Calculated properties

crystal; space group; system; theory; remark; electrical resistivity at 300 K [micro-ohm cm]; measured
BaRhCu2; R3m; -; DFT (PBEsol); -; 13.2; -
tetragonal LaNi2P2; I4/mmm; -; r2SCAN meta-GGA; -; 32.7; resistivity = 152 μΩ cm (polycrystal, 300 K, four-probe ac)
Ti4AsSiN2; P-6m2; on the lattice of Ti4AuSiN2; r2SCAN meta-GGA; -; 30.9; -
orthorhombic AgZn2Al; Pmmn; -; r2SCAN meta-GGA; -; 8.6; -
tetragonal WNbMoAl; P4mm; -; r2SCAN meta-GGA; -; 40.4; -
Zr2AlSi2; C2/c; -; DFT (PBEsol); -; 27.1; -
rhombohedral Sr2RhGa; R3m; -; r2SCAN meta-GGA; -; 21.7; -
orthorhombic TiNb2B4; Immm; -; DFT (PBEsol); -; 8.9; -
orthorhombic CuAl3; Pmmn; -; r2SCAN meta-GGA; -; 4.6; -
Mo2PtNi; I4/mmm; -; DFT (PBEsol); -; 20.0; -
orthorhombic Nb3Mo3AgAl; Pmm2; -; DFT (PBEsol); doubtful; 107.0; -
tetragonal Y3Ru2Au; P4/mmm; -; r2SCAN meta-GGA; -; 10.4; -
tetragonal NbPd6Ga; P4/mmm; -; DFT (PBEsol); -; 26.0; -
tetragonal LaTi2Si4; I4/mmm; at the lattice parameters of LaTi2Ga4; DFT (PBEsol); -; 65.2; -
orthorhombic Nb3MoRu2; Cmmm; -; DFT (PBEsol); -; 32.1; -
cubic ZrTi3C4; Pm-3m; -; DFT (PBEsol); -; 17.9; -
orthorhombic TiNb3B4; Pmm2; -; DFT (PBEsol); -; 13.7; -
monoclinic V6C3N2; C2/m; at the lattice parameters of Ti6C3N2; DFT (PBEsol); -; 41.7; -
orthorhombic NbMoSi2; Imm2; at the lattice parameters of NbMoAs2; DFT (PBEsol); -; 45.7; -
tetragonal MgLaZn2In; I-4m2; -; DFT (PBEsol); -; 25.8; -
orthorhombic ZrTiSi; Fmmm; -; DFT (PBEsol); -; 28.7; -
rhombohedral Mo2VC2; R-3m; -; r2SCAN meta-GGA; -; 29.5; -
trigonal BaYPd2Ga2; P-3m1; -; r2SCAN meta-GGA; -; 46.8; -
ScZrRuRh; P4mm; -; r2SCAN meta-GGA; -; 11.8; -